First-principles data

Al3Ga2BiAs6 [#156] | HISS | calculated smallest direct gap: 1.040 eV | hole mass (harmonic mean over directions): 0.637 m_e
Ga2Al3P4As [Imm2], +1.2% biaxial strain in the (010) plane | DFT-HSE06 | calculated smallest direct gap: 2.207 eV
Sr5SSe4 [#139], at 1 GPa | AK13 | calculated smallest direct gap: 3.910 eV
Zn6Hg2S5Se3 [#156] | RS-DDH | calculated smallest direct gap: 0.931 eV
HgCd4SSe4 [Imm2] | CAM-B3LYP | calculated smallest direct gap: 3.541 eV
BiKSe2 [#160], at 3 GPa | DFT-HSE06 | calculated smallest direct gap: 2.079 eV; vs lab value: BiKSe2 (alloy, Fm-3m) at ambient pressure: band gap = 0.84 eV (diffuse reflectance)
Ba2AlTaO6 [Fm-3m] | DFT-HSE06 | calculated smallest direct gap: 5.146 eV
CuCsSe [#63], under uniaxial strain of -1.2% in the [100] direction | PBE0+SOC | calculated smallest direct gap: 3.396 eV | energy relative to the unstrained cell: 0.276 meV/atom | uniaxial stress, positive in tension: -0.195 GPa
RbK4CuO2S [P4/mmm] | HISS+SOC | calculated smallest direct gap: 3.271 eV
SrBaAsI [#160] | DFT-HSE06 | calculated smallest direct gap: 2.123 eV
Sn2Ge2STe3 [R3m], +3% biaxial strain in the (0001) plane | DFT-HSE06 | calculated smallest direct gap: 0.792 eV
Ca2BaSeO6 [#148], (0001) plane strained biaxially by +2%, remaining dimensions unchanged | DFT-HSE06 | calculated smallest direct gap: 4.666 eV | energy relative to the unstrained cell: 8.946 meV/atom | mean in-plane stress, positive in tension: 4.782 GPa
Al6Ge5 [R-3c] | GW (G0W0@r2SCAN) | calculated smallest direct gap: 1.065 eV
Li2SrSiTe4 [#121], (001) biaxial strain, ε = +1.6% | DFT-HSE06 | calculated smallest direct gap: 1.327 eV | energy relative to the unstrained cell: 2.185 meV/atom | mean in-plane stress, positive in tension: 0.721 GPa
2H-GaP, under uniaxial strain of +0.8% in the [11-20] direction | DFT-HSE06 | calculated smallest direct gap: 2.119 eV; vs lab value: GaP (P63mc): band gap = 2.19 eV (nanostructure, film, 10 K, photoluminescence excitation)
TiSrO3 [#167] | DFT-HSE06 | calculated smallest direct gap: 3.366 eV; vs lab value: TiSrO3 (cubic perovskite, Pm-3m): smallest direct gap = 3.77 eV (single crystal, 300 K, spectroscopic ellipsometry)
AlGaB2N4 [#160], (0001) plane strained biaxially by +1%, remaining dimensions unchanged | DSH | calculated smallest direct gap: 5.672 eV
ZrSi2C3 [#44], (100) biaxial strain, ε = -1.2% | DFT-HSE06 | calculated smallest direct gap: 1.037 eV | energy relative to the unstrained cell: 5.385 meV/atom | mean in-plane stress, positive in tension: -5.944 GPa
Hg3Cd3Se2S4 [#8] | DFT-HSE06 | calculated smallest direct gap: 1.013 eV
CaCs2I4 [#139], (001) biaxial strain, ε = -0.8% | DFT-HSE06 | calculated smallest direct gap: 4.968 eV
MgS [#156] | WC | calculated smallest direct gap: 3.277 eV
AlInP2 [#25] | B1WC | calculated smallest direct gap: 2.250 eV; vs lab value: Al0.5In0.5P (alloy, F-43m): smallest direct gap = 2.61 eV (film, 6e+17 carriers per cm³, p-type cladding layer in laser structure, photoreflectance)
2H-Si, under uniaxial strain of +0.5% in the [0001] direction | HSE12 | calculated smallest direct gap: 2.084 eV | energy relative to the unstrained cell: 0.325 meV/atom | uniaxial stress, positive in tension: 1.109 GPa; vs lab value: unstrained Si (diamond structure, Fd-3m): smallest direct gap = 3.35 eV (at Gamma point)
CdSn2O2Cl2 [#12], with the lattice vectors of Sn2ZnO2Cl2 | HISS | calculated smallest direct gap: 3.423 eV
BiYO2S [#156], with the lattice vectors of LaBiO2S | DFT-PBEsol | calculated smallest direct gap: 2.599 eV
elpasolite AlLiK2H6, at 1.5 GPa | DFT-HSE06 | calculated smallest direct gap: 4.218 eV
PbHf2Sr3O9 [#164] | PBEsol0 | calculated smallest direct gap: 6.073 eV
Zn3CdMgSe5 [#160], with the lattice vectors of MgCdZn3S5 | DFT-HSE06 | calculated smallest direct gap: 2.488 eV
IrAgK2Cl6 [#164] | DFT-r2SCAN | calculated smallest direct gap: 2.269 eV
Ca2N2S [C2/c] | DFT-HSE06 (remark: doubtful) | calculated smallest direct gap: 0.531 eV
thortveitite-type In2Si2O7, under uniaxial strain of -2.4% in the [010] direction, other dimensions fixed | r2SCANh | calculated smallest direct gap: 4.793 eV
HfSeH2 [#160], (0001) biaxial strain, ε = -1.5% | GW (G0W0@HSE06) | calculated smallest direct gap: 1.651 eV